## CrWB2 (Amm2), (010) surface, 6.1 Å film
rVV10 results
remark: doubtful
computed VBM–CBM gap: 0.00 eV

## IrSbTe (Pca21), (100) surface, 6.4 Å film
GGA-PBEsol results
computed VBM–CBM gap: 0.44 eV

## Ru$_{2}$CoCuAl$_{2}$(100) (Cmmm, orthorhombic), 4.1 Å thick
WC results
computed VBM–CBM gap: 0.00 eV

## FeSi-type ruthenium monosilicide(001), 21.3 Å thick
HSE results
computed VBM–CBM gap: 0.00 eV
observed: bulk RuSi (P213): band gap 0.26 eV (electrical transport)

## zirconium molybdate (P$\bar{3}$m1, trigonal), ultrathin sheet, 1-layer
HSE06@PBE results
computed VBM–CBM gap: 5.10 eV

## MgCd$_{4}$ZnSe$_{5}$S (Pm, monoclinic)
HSE06@PBE results
computed VBM–CBM gap: 1.87 eV

## CeSn$_{3}$, thin film exposing the (111) face, ≈8-Å-thick layer
GGA-PBEsol results
computed VBM–CBM gap: 0.00 eV

## LaYO3 (P3m1)
HSE06@PBE results
computed VBM–CBM gap: 5.86 eV

## rutile GeO2 (P42/mnm), (001) surface, 4.4 Å film
GGA-PBEsol results
computed VBM–CBM gap: 0.46 eV
observed: bulk GeO2 (rutile, P42/mnm): band gap 4.68 eV (10 K, optical absorption)

## 3R-MoSSe (R3m, rhombohedral)
HSE results
computed VBM–CBM gap: 1.18 eV
observed: MoSSe (Janus 1H monolayer, P3m1): optical gap 1.75 eV (monolayer, 77 K, photoluminescence)

## silicon carbide(10$\bar{1}$0) (P6$_{3}$/mmc, hexagonal), 7.4 Å thick
WC results
computed VBM–CBM gap: 0.00 eV
observed: bulk SiC (6H, P63mc): band gap 3.0 eV (300 K)

## Ge3Si (R3m)
LDA results
computed VBM–CBM gap: 0.29 eV

## ordered Sn$_{0.5}$Si$_{0.5}$O$_{2}$(001) (P$\bar{4}$2$_{1}$m, tetragonal), 11.9 Å thick
LDA results
computed VBM–CBM gap: 0.00 eV

## barium orthostannate (Pbam, orthorhombic)
GGA-PBE results
computed VBM–CBM gap: 1.98 eV

## BeZn$_{2}$S$_{2}$Se(010) (Imm2, orthorhombic), 5.6 Å thick
PBE0@PBE results
computed VBM–CBM gap: 3.98 eV

## Hf$_{2}$VSe$_{6}$ (C2/m, monoclinic), ultrathin sheet, 1-layer
PBE+D3(BJ) results
computed VBM–CBM gap: 0.00 eV

## ordered Sn$_{0.5}$Ge$_{0.5}$Te(010) (Cm, monoclinic), 6.4 Å thick
HSE results
computed VBM–CBM gap: 0.58 eV

## Sn$_{3}$ZnO$_{4}$ (I4mm, tetragonal), ultrathin sheet, 1-layer
LDA results
computed VBM–CBM gap: 2.56 eV

## pyrite-type CdSe$_{2}$(001), 13.5 Å thick
r²SCAN results
computed VBM–CBM gap: 1.00 eV

## Sc$_{2}$Si$_{3}$N$_{4}$O$_{3}$ (P$\bar{4}$2$_{1}$m, tetragonal)
HSE results
computed VBM–CBM gap: 3.75 eV

## GaAl4P4As (R3m), (11-20) surface, 7.8 Å film
HSE results
computed VBM–CBM gap: 2.04 eV

## Zn$_{3}$AlGaO$_{6}$ (Pm, monoclinic)
HSE results
computed VBM–CBM gap: 2.94 eV

## akimotoite (MgSiO3) (R-3), (0001) surface, 9.1 Å film
PBE+D3(BJ) results
computed VBM–CBM gap: 4.37 eV
observed: bulk MgSiO3 (enstatite, Pbca): band gap 8.8 eV (300 K, normal-incidence specular reflectance)

## rutile tin dioxide(100) (P4$_{2}$/mnm, tetragonal), 14.5 Å thick
HSE06@PBE results
computed VBM–CBM gap: 2.71 eV
observed: bulk SnO2 (rutile, P42/mnm): band gap 3.59 eV (direct forbidden)

## LiAuAsCl(010) (Pmmn, orthorhombic), 9.5 Å thick
GGA-PBEsol results
computed VBM–CBM gap: 0.00 eV

## MgZn$_{2}$Te$_{3}$(100) (Imm2, orthorhombic), 10.9 Å thick
HSE06@PBE results
computed VBM–CBM gap: 2.70 eV

## Al$_{2}$GaP$_{2}$As(010) (Imm2, orthorhombic), 17.6 Å thick
HSE06@PBE results
computed VBM–CBM gap: 1.61 eV

## In3GaN3As (P3m1), (11-20) surface, 8.9 Å film
HSE results
remark: doubtful: the gap is so narrow that the bands may be crossed or inverted
computed VBM–CBM gap: 0.13 eV

## In4S2SeTe (Cm), freestanding sheet, 3 layers thick
HSE06@PBE results
computed VBM–CBM gap: 1.39 eV

## CuSe, (110) film, about 8 Å thick
GGA-PBEsol results
computed VBM–CBM gap: 0.00 eV

## NiMoP$_{2}$(10$\bar{1}$0) (P6$_{3}$/mmc, hexagonal), 5.8 Å thick
r²SCAN results
computed VBM–CBM gap: 0.00 eV

## CdHg4ZnSe6 (Cm), (010) surface, 19.2 Å film
PBE+D3(BJ) results
computed VBM–CBM gap: 0.51 eV